{"formula": "h-boron nitride", "experiment": "band gap 6.0 eV (hexagonal)", "xc": "HSE", "calculated max. energy gap near EF [eV]": 5.534, "calculated E_LUMO − E_HOMO [eV]": 5.534}
{"formula": "Ti2NbTe6", "sg": "C2/m", "xc": "BEEF-vdW", "mean density of states in a window of roughly ±0.4 eV centred on EF [states/eV per atom]": 0.619}
{"formula": "W4Mo5(110)", "sg": "I4/mmm", "case": "6.7 Å thin film", "xc": "r²SCAN+SOC", "mean density of states in a window of roughly ±0.2 eV centred on EF [states/eV per atom]": 0.811}
{"formula": "CoPd3Ni3", "sg": "Imm2", "case": "(010) surface, 8.9 Å film", "xc": "r²SCAN", "E_vac − EF [eV]": 4.78}
{"formula": "Ti2PtNiSi2", "sg": "R3m", "case": "V_Ti⁰ defect (10-fold site), 24-site supercell", "xc": "HSE", "calculated max. energy gap near EF [eV]": 0.456, "calculated E_LUMO − E_HOMO [eV]": 0.456}
{"formula": "VMoPt14", "sg": "P4/mmm", "case": "Vac_Pt⁰ defect (site 4 of 5), 32-atom supercell, referenced to the pure elements", "xc": "MACE-MPA-0 (machine-learned potential)", "defect formation energy [eV]": 1.28}
{"formula": "Ti10CuSb5", "sg": "C2", "case": "neutral O interstitial, 32-atom cell", "xc": "r²SCAN", "max. displacement of host atoms [angstrom]": 0.233}
{"formula": "MnNb2S6", "case": "V_S⁰ defect (site 1 of 3) in a sheet, 27-site supercell", "xc": "GGA-PBEsol", "remark": "not the ground state", "distance between the outermost atomic planes [angstrom]": 3.613, "average outward relaxation of the first-neighbor shell around the defect [angstrom]": 0.185, "max. displacement of host atoms [angstrom]": 0.277}
{"formula": "chalcopyrite copper aluminum selenide", "case": "Zn_Cu defect, substitution level 1/10", "experiment": "undoped CuAlSe2 (I-42d): band gap 2.67 eV (295 K)", "xc": "r²SCAN", "calculated max. energy gap near EF [eV]": 1.343, "calculated E_LUMO − E_HOMO [eV]": 0.000}
{"formula": "Ni3Si", "sg": "I4/mmm", "case": "(100) surface, 5.2 Å film", "xc": "r²SCAN+rVV10", "E_surf [J/m²]": 2.69}
{"formula": "HfMoAs(10-10)", "sg": "P-62m", "case": "6.1 Å thin film", "xc": "PET-OMat-S (machine-learned potential)", "E_surf [J/m²]": 1.83}
{"formula": "HfZr5AlSb2", "sg": "Amm2", "xc": "HSE", "mean density of states in a window of roughly ±0.4 eV centred on EF [states/eV per atom]": 0.301}
{"formula": "stannite Cu2HgSnSe4", "experiment": "band gap 0.17 eV (tetragonal)", "xc": "HSE", "calculated band-gap energy [eV]": 0.39}
{"formula": "SnGe2Se2Te", "sg": "Cmc2_1", "xc": "LDA", "remark": "doubtful: it includes the strain energy of another functional's geometry", "ΔEf [eV/atom]": -0.16}
{"formula": "TiCr6P4", "sg": "P-6m2", "xc": "GGA-PBEsol", "single-crystal elastic constant C33 [GPa]": 293.7, "single-crystal elastic constant C44 [GPa]": 112.6, "Poisson's ratio (Hill)": 0.388}
{"formula": "Mg2ZrPt3", "sg": "P-3m1", "case": "Cd_Mg defect (site 3 of 3), substitution level 1/12", "xc": "GGA-PBEsol", "mean density of states in a window of roughly ±0.4 eV centred on EF [states/eV per atom]": 0.490}
{"formula": "Ta4N5", "sg": "I4/m", "case": "Y substituting for Ta, 1 in 16", "xc": "r²SCAN", "unit-cell parameter a [angstrom]": 6.929, "cell length c [angstrom]": 4.271, "⟨dNN⟩ (dopant site, 6-fold coordination) [angstrom]": 2.264, "relative change in volume per atom [%]": 2.042}
{"formula": "FeCo2", "sg": "R3m", "case": "Co_Fe⁰ defect (6-fold site), Fe-rich limit, 24-atom supercell", "xc": "r²SCAN", "remark": "doubtful: it includes the strain energy of another functional's geometry", "defect formation energy [eV]": -0.16}
{"formula": "SrBi2ZrO6", "sg": "R3", "case": "Sn substituting for Bi (site 2 of 2), 1 in 8", "xc": "LDA", "remark": "doubtful: it includes the strain energy of another functional's geometry", "substitution energy E_sub [eV]": 0.49}
{"formula": "ZrPtSi2(001)", "sg": "Cmcm", "case": "5.9 Å thin film", "xc": "r²SCAN", "E_vac − EF [eV]": 4.29}
{"formula": "Ta2WB2", "case": "(100)-oriented film, around 12 Å in thickness, indices relative to the ordered structure's axes, outermost Ta exchanged for Ti", "xc": "GGA-PBEsol", "E_vac − EF [eV]": 4.07}
{"formula": "VGa3(100)", "sg": "I4/mmm", "case": "3.7 Å thin film", "xc": "WC", "E_vac − EF [eV]": 4.55}
{"formula": "YbRu2Si2", "sg": "I4/mmm", "case": "V_Yb⁰ defect, 25-atom supercell, referenced to the pure elements", "xc": "optB86b-vdW", "remark": "doubtful: it includes the strain energy of another functional's geometry", "defect formation energy [eV]": 4.50}
{"formula": "InAl2GaBP5", "sg": "Cm", "xc": "r²SCAN", "remark": "doubtful: it includes the strain energy of another functional's geometry", "energy relative to the composition-weighted average of InGa3BP5 and InAl3BP5 in their R3m forms [meV/atom]": 2.807}
{"formula": "YPdGa2Al4", "sg": "P4/mmm", "xc": "HSEsol", "mean density of states in a window of roughly ±0.4 eV centred on EF [states/eV per atom]": 0.169}
{"formula": "Ta2O5", "sg": "Pmmn", "case": "Ce substituting for Ta, 25% Ce", "experiment": "undoped Ta2O5 (phase not stated): band gap 4.0 eV", "xc": "HSE", "remark": "doubtful: the moment doesn't fit the electron count, so bands are partly filled on this k-mesh", "calculated max. energy gap near EF [eV]": 2.285, "calculated E_LUMO − E_HOMO [eV]": 0.000, "net spin magnetisation per cell [μB]": 0.875, "largest single-site spin moment (m_max) [μB]": 0.385}
{"formula": "ordered Sn0.1875Ge0.0625Si0.75", "sg": "Cm", "case": "V_Sn⁰ defect (next to 3 Si and 1 Sn), 32-atom supercell, referenced to the pure elements", "xc": "LAK", "remark": "doubtful: it includes the strain energy of another functional's geometry", "defect formation energy [eV]": 0.03}
{"formula": "SrLaAgSe3", "sg": "Cmcm", "case": "neutral Se vacancy (5-fold site), 36-atom cell, from the pure elements", "xc": "GGA-PBEsol", "defect formation energy [eV]": 3.19}
{"formula": "TiTaW2Co12", "sg": "Amm2", "xc": "r²SCAN+SOC", "mean density of states in a window of roughly ±0.4 eV centred on EF [states/eV per atom]": 0.772}
{"formula": "Pb3ZnSTe3", "sg": "Amm2", "xc": "HSE", "ΔEf [eV/atom]": -0.46}
{"formula": "Nb4NiAs(101)", "sg": "P4/mcc", "case": "5.8 Å thin film", "xc": "GGA-PBEsol", "calculated band-gap energy [eV]": 0.00}
{"formula": "MgLa3O", "sg": "Pm-3m", "case": "neutral Mg-on-La antisite, 40-atom cell", "xc": "r²SCAN", "mean density of states in a window of roughly ±0.4 eV centred on EF [states/eV per atom]": 0.816}